When Pt6GeSi2 (Fmmm) is calculated with r2SCAN, the cell length a is 5.599 Å, the cell length b is 6.050 Å, the c is 16.85 Å, the calculated density is 15.12 g/cm^3 and the mean nearest-neighbor separation is 2.484 Å.
Measurements on unstrained CdCu2GeSe4 (stannite, I-42m) find a density of 5.707 g/cm³ (300 K, X-ray). Measurements on unstrained CdCu2GeSe4 (α, stannite type, I-42m) find a = 5.748, c = 11.053 Å. When stannite CdCu2GeSe4 (-1.2% uniaxial strain along [110]) is calculated with r2SCAN, the cell length a is 5.742 Å, the c is 11.18 Å, the calculated density is 5.662 g/cm^3, the mean nearest-neighbor separation is 2.436 Å, the shortest Cu nearest-neighbour distance is 2.406 Å and the longest Cu–neighbour distance in the first coordination sphere is 2.409 Å.
When SnTiHfS6 (R-3) is calculated with HSE06+D3, the cell length a is 6.175 Å, the c is 36.17 Å, the calculated density is 4.483 g/cm^3, the mean nearest-neighbor separation is 2.490 Å, the shortest S nearest-neighbour distance is 2.439 Å and the longest S–neighbour distance in the first coordination sphere is 2.553 Å.
We ran PBEsol on CuGdSTe (R-3m) and found that its cell length a is 4.379 Å, its c is 33.35 Å, its calculated density is 6.846 g/cm^3, its mean nearest-neighbor separation is 2.644 Å, its shortest S nearest-neighbour distance is 2.660 Å and its longest S–neighbour distance in the first coordination sphere is 2.817 Å.
We ran r2SCAN on Cu2BaSb2 (P4/nmm) and found that its cell length a is 4.686 Å, its c is 10.75 Å, its calculated density is 7.144 g/cm^3 and its mean nearest-neighbor separation is 2.839 Å.
When InSc2N (R-3m) (+1% uniaxial strain along [0001]) is calculated with r2SCAN, the cell length a is 3.269 Å, the c is 22.46 Å, the calculated density is 5.244 g/cm^3, the mean nearest-neighbor separation is 2.471 Å, the shortest In nearest-neighbour distance is 3.157 Å and the longest In–neighbour distance in the first coordination sphere is 3.269 Å.
We ran r2SCAN on Fe2HfYCGe2 (Cm) and found that its cell length a is 10.40 Å, its cell length b is 3.811 Å, its c is 6.613 Å, its calculated density is 8.572 g/cm^3, its mean nearest-neighbor separation is 2.128 Å and its conventional unit cell angle β is 127.5 degrees.
We ran r2SCAN on Sn4Ge2S3Te3 (P2/m) and found that its cell length a is 7.387 Å, its cell length b is 4.197 Å, its c is 10.58 Å, its calculated density is 5.563 g/cm^3, its mean nearest-neighbor separation is 2.824 Å and its conventional unit cell angle β is 90.77 degrees.
When SiC2N4 (Pn-3m) (+2.4% biaxial strain in the (111) plane) is calculated with HSE06, the cell length a is 6.596 Å, the calculated density is 1.259 g/cm^3, the mean nearest-neighbor separation is 1.269 Å, the shortest C nearest-neighbour distance is 1.200 Å, the longest C–neighbour distance in the first coordination sphere is 1.201 Å and the (111) out-of-plane strain is -6.885 %.
When AlAgTe2 (Fdd2) is calculated with r2SCAN, the cell length a is 9.008 Å, the cell length b is 9.008 Å, the c is 12.10 Å, the calculated density is 5.278 g/cm^3 and the mean nearest-neighbor separation is 2.675 Å.
We ran r2SCAN+D3(BJ) on SnHf2SSe5 (P3m1) and found that its cell length a is 3.748 Å, its c is 18.52 Å, its calculated density is 6.652 g/cm^3 and its mean nearest-neighbor separation is 2.649 Å.
We ran r2SCAN on Cu4CdCaO6 (Pmm2) and found that its cell length a is 4.032 Å, its cell length b is 10.11 Å, its c is 3.540 Å, its calculated density is 5.786 g/cm^3 and its mean nearest-neighbor separation is 1.940 Å.
When In2Ga3P4As (Cm) (at 2 GPa) is calculated with HSE06, the cell length a is 13.18 Å, the cell length b is 3.964 Å, the c is 9.764 Å, the calculated density is 4.759 g/cm^3, the mean nearest-neighbor separation is 2.395 Å and the shortest Ga nearest-neighbour distance is 2.340 Å.
When ordered Sr0.25Ca0.75GeO3 (Pm) is calculated with PBEsol, the cell length a is 5.311 Å, the cell length b is 7.511 Å, the c is 5.320 Å, the calculated density is 5.402 g/cm^3, the mean nearest-neighbor separation is 1.997 Å and the conventional unit cell angle β is 90.02 degrees.
When TaTlCsCl6 (P3m1) (-3% biaxial strain in the (0001) plane) is calculated with r2SCAN, the cell length a is 6.896 Å, the c is 6.103 Å, the calculated density is 4.829 g/cm^3, the mean nearest-neighbor separation is 2.617 Å, the shortest Tl nearest-neighbour distance is 3.288 Å and the longest Tl–neighbour distance in the first coordination sphere is 3.452 Å.
We ran PBEsol on In3Au2Sb2 (Fmm2) and found that its cell length a is 4.459 Å, its cell length b is 4.943 Å, its c is 29.01 Å, its calculated density is 10.20 g/cm^3, its mean nearest-neighbor separation is 2.926 Å and its shortest Au nearest-neighbour distance is 2.857 Å.
We ran PBE+U on Mn4V3SrO12 (R-3) and found that its cell length a is 10.67 Å and its c is 6.611 Å.
When Zr3Se2Te4 (P-3m1) (-2.25% biaxial strain in the (0001) plane) is calculated with r2SCAN+D3(BJ), the cell length a is 3.820 Å, the c is 19.95 Å, the calculated density is 6.205 g/cm^3, the mean nearest-neighbor separation is 2.817 Å, the shortest Se nearest-neighbour distance is 2.699 Å and the longest Se–neighbour distance in the first coordination sphere is 2.699 Å.
In the lab, C20H8N2S4 (P21/c) shows a = 11.247, b = 5.014 Å (single crystal, 173.1 K, single-crystal X-ray diffraction, on the paper's own axes). When C20H8N2S4 (P2_1/c) (at 0.5 GPa) is calculated with HSE06+D3, the cell length a is 11.19 Å, the cell length b is 4.983 Å, the c is 17.84 Å, the calculated density is 1.713 g/cm^3, the mean nearest-neighbor separation is 1.271 Å and the shortest H nearest-neighbour distance is 1.079 Å.
We ran r2SCAN on Nb2V9 (C2/m) (at 6 GPa) and found that its cell length a is 14.21 Å, its cell length b is 4.231 Å, its c is 5.036 Å, its calculated density is 7.067 g/cm^3, its mean nearest-neighbor separation is 2.563 Å and its shortest Nb nearest-neighbour distance is 2.626 Å.
When Zr2Ti2MoC4 (Cm) (-3% biaxial strain in the (001) plane) is calculated with r2SCAN, the cell length a is 9.627 Å, the cell length b is 4.448 Å, the c is 6.948 Å, the calculated density is 6.496 g/cm^3, the mean nearest-neighbor separation is 2.109 Å and the shortest C nearest-neighbour distance is 2.057 Å.
We ran r2SCAN on AgCu2Al (Pm) (-1.2% uniaxial strain along [010]) and found that its cell length a is 4.578 Å, its cell length b is 2.746 Å, its c is 8.930 Å, its calculated density is 7.886 g/cm^3, its mean nearest-neighbor separation is 2.586 Å and its shortest Cu nearest-neighbour distance is 2.540 Å.
Measurements on C14H8S6 (P21/c) find a = 7.829 Å (single crystal, 298.1 K, single-crystal X-ray diffraction, on the paper's own axes). When C14H8S6 (P21/c) (at 2 GPa) is calculated with r2SCAN+D3(BJ), the cell length a is 7.352 Å, the cell length b is 5.795 Å, the c is 30.64 Å, the calculated density is 1.902 g/cm^3, the mean nearest-neighbor separation is 1.277 Å and the shortest C nearest-neighbour distance is 1.074 Å.
As measured, Ti4K2O9 (C2/m) has a = 18.25, b = 3.79, c = 12.01 Å (on the paper's own axes). When Ti4K2O9 (C2/m) (+2.4% uniaxial strain along [010]) is calculated with HSE06, the cell length a is 18.43 Å, the cell length b is 3.855 Å, the c is 11.93 Å, the calculated density is 3.397 g/cm^3, the mean nearest-neighbor separation is 1.945 Å and the shortest K nearest-neighbour distance is 2.706 Å.